First-principles data

Crystal, Space group, Case, lab value, Theory, Remark, Result
ordered Al0.25In0.25Ga0.5Sb0.75As0.25, No. 8, -, -, LMBJ, -, hole mass (harmonic mean over directions) 0.135 m_e
AlMoW, No. 107, -, -, AM05, -, density of states within about 0.2 eV of the Fermi level 0.772 states/eV per atom; mean Fermi velocity 3.504 10⁵ m/s
D022 Pt3V, -, under biaxial strain of +2% in the (100) plane, unstrained Pt3V (I4/mmm): volume 14.58 Å³/atom (diffraction), BEEF-vdW, -, volume 15.4 Å³/atom
AlMn5, No. 123, -, -, DFT-HSE06, doubtful, density of states within about 0.2 eV of the Fermi level 0.360 states/eV per atom; spin polarisation near the Fermi level -23.57 %; largest spin moment on one atom 3.954 μB
Cu2Se, Pn-3m, -, -, PET-MAD-S 1.6 (machine-learned potential), without LO-TO splitting, top optical phonon 325 cm-1
F3Na3O3W, No. 146, -, -, DFT-HSE06, -, volume 13.5 Å³/atom
ordered PbCdS1.5Te0.5, No. 8, -, -, DFT-PBEsol, -, energy of formation -0.46 eV/atom
AuPd2Zr, No. 139, -, -, DFT (LDA), -, volume 15.9 Å³/atom
Ga2Mg3O6, No. 160, -, -, MACE-MPA-0 (machine-learned potential), -, bulk modulus 143 GPa
InGa2AlSb4, C2/m, -, -, DFT-PBEsol, -, energy of formation 0.05 eV/atom
MoRu9Ti2, No. 164, -, -, DFT-PBEsol, -, bulk modulus 290 GPa
fcc Ca, No. 225, -, -, DFT (LDA), -, "density of states within about 0.2 eV of the Fermi level 1.192 states/eV per atom; mean Fermi velocity 2.958 10⁵ m/s; Drude plasma energy (mean over directions) 3.060 eV; resistivity times mean free path, ρλ (mean over directions) 13.48 10⁻¹⁶ Ω m²"
AlGa4In2P7, No. 44, -2% strain applied along the [100] axis, -, HISS, -, computed band gap 2.31 eV
InTi3, No. 139, +2% strain applied along the [001] axis, -, DFT (LDA), -, "density of states within about 0.2 eV of the Fermi level 0.945 states/eV per atom; mean Fermi velocity 2.536 10⁵ m/s; energy relative to the unstrained cell 2.122 meV/atom; uniaxial stress, positive in tension 2.614 GPa"
HgPb3Se3Te, No. 160, -, -, DFT-PBEsol, doubtful, mean electronic relative permittivity 16.09; long-wavelength refractive index (mean over directions) 4.011
Y2Mn3NiGe4, C222, -, -, DFT-PBEsol, -, mean distance from Ni to its 4 nearest neighbours 2.376 Å
ordered RbAuSe0.5Te0.25S0.25, No. 44, -, -, DFT-r2SCAN, -, computed smallest direct gap 2.403 eV
Ca2Cu2NAs, P-6m2, -, -, DFT-r2SCAN, -, density of states within about 0.2 eV of the Fermi level 0.086 states/eV per atom
rock-salt NaF, Fm-3m, -, "volume 12.49 Å³/atom (341 K, diffraction)", DFT (LDA), -, volume 11.5 Å³/atom
TiSiO4, Cmmm, -, -, PET-OMAD-S (machine-learned potential), -, volume 9.1 Å³/atom
hafnon (HfO4Si), -, "+3% shear, axes [110] and [001]", -, HSE06+BSE, -, binding energy of the lowest direct exciton 0.985 eV; energy of the lowest bright exciton 6.178 eV; refractive index at 589 nm with excitons 2.025
ordered GaTe0.25S0.75, No. 156, -, -, r2SCAN+D3(BJ), without LO-TO splitting, top optical phonon 341 cm-1
Cd2HgZn2Te5, R3m, -, -, DFT-r2SCAN, without LO-TO splitting, top optical phonon 186 cm-1
ordered BaMgSi0.5Ge0.5, No. 26, -, -, DFT-HSE06, -, computed band gap 0.40 eV